cadmium metastannate (C2/m, No. 12), (001) in-plane biaxial strain of +1% by DFT (LDA) -> unit cell dimension a 14.06 Å, b-axis length 3.292 Å, cell length c 6.088 Å, density 6.823 g/cm³, nearest-neighbor distance averaged over all atoms 2.039 Å, distance from oxygen to the closest atom in its first coordination shell 1.965 Å; vs measured: unstrained CdSnO3 (perovskite type, Pnma): density = 7.615 g/cm³ (X-ray cell volume)
CoNiGeSi (P2<sub>1</sub>, No. 4), ε<sub>biax</sub> = +1.6% in the (001) plane, all other strains zero by SevenNet-l3i5 (machine-learned potential) -> strain energy per atom 6.732 meV per atom, average in-plane stress (tensile positive) 5.311 GPa
antifluorite copper(I) sulfide by MS2 -> atomic volume 14 Å³/atom; vs measured: Cu2S (P43212): volume = 15.02 Å³/atom (diffraction)
yttrium scandium indium nitride YScInN<sub>3</sub> (Imm2, No. 44) by DFT-r2SCAN (remark: doubtful) -> hole effective mass (harmonic mean over directions) 0.626 m_e
Mn2CoNi (Pmmm), +1% biaxial strain in the (001) plane by AM05 -> near-Fermi-level density of states (DOS, window half-width ≈ 0.4 eV) 1.314 states/eV per atom, max. atomic spin moment m<sub>s</sub> 2.213 μB
bronze-phase titanium dioxide, (100) in-plane biaxial strain of -0.75% by GFN1-xTB (tight binding) (remark: doubtful) -> hole effective mass (harmonic mean over directions) 2.950 m_e; vs measured: unstrained TiO2 (anatase, I41/amd): hole mass = 0.8 m_e
HfZrSnO6 (P3m1) by DFT-PBEsol -> electron effective mass 0.65 m_e
HgCd<sub>3</sub>S<sub>3</sub>Se (P3m1, No. 156), same cell size and shape as HgZn<sub>3</sub>S<sub>3</sub>Se by DFT (LDA) -> calculated bandgap 0.4 eV
SnSiO<sub>4</sub> (F-43m, No. 216) by SCAN -> atomic volume 22 Å³/atom
La<sub>3</sub>Al intermetallic (Pm-3m, No. 221) by optB88-vdW (remark: doubtful) -> near-Fermi-level density of states (DOS, window half-width ≈ 0.2 eV) 1.273 states/eV per atom, ⟨v<sub>F</sub>⟩ 3.117 10⁵ m/s
strontium tin niobium oxide Sr<sub>2</sub>SnNbO<sub>6</sub> (Pmm2, No. 25) by PW91 -> near-Fermi-level density of states (DOS, window half-width ≈ 0.2 eV) 0.142 states/eV per atom
hcp barium by DFT-PBEsol -> bulk resistivity × MFP, c direction 27.41 10⁻¹⁶ Ω m², energy relative to the body-centred cubic (bcc) structure 9.37 meV per atom